WB4 (Immm) / DFT-PBEsol / average volume per atom 8.4 Å³ per atom; vs observed: WB4 (P63/mmc): volume = 7.42 Å³/atom (diffraction)
α-germanium(II) telluride / DFT-HSE06 / calculated largest energy gap near the Fermi level 0.768 eV / calculated occupied-unoccupied gap 0.768 eV; vs observed: optical gap = 0.5 eV
La₂PtSi (P2₁/m) / DFT-PBEsol / bulk modulus B0 78 GPa
CaLa₂ZrO₆ (P2₁/c) / DFT-HSE06 / minimum nearest-neighbour distance 2.078 Å
Nb₂Co₃Al (P6₃/mmc) / DFT-PBEsol / average DOS within approximately ±0.4 eV of the Fermi level 1.270 states/eV per atom / shear modulus (VRH average) 90.00 GPa / Young's modulus (Voigt–Reuss–Hill average) 238.2 GPa / elastic stiffness coefficient c11 401.7 GPa / elastic stiffness coefficient c12 127.5 GPa / elastic stiffness coefficient c13 147.3 GPa
Co₂NiAg (P4mm), (110) surface plane, 5.5 Å thick / GAM (remark: doubtful: it includes the strain energy of another functional's geometry) / surface energy per unit area 1.50 J/m²
Mg₂Rh₃Ge₂ (R-3m), neutral Ge monovacancy (VGe), 28-atom cell, μi = μi(pure element) / r²SCAN-L (remark: doubtful: it includes the strain energy of another functional's geometry) / formation energy E_f 2.40 eV
Zr2AlC (R-3m), (11-20) surface, 8.2 Å film / HSEsol / work function 3.00 eV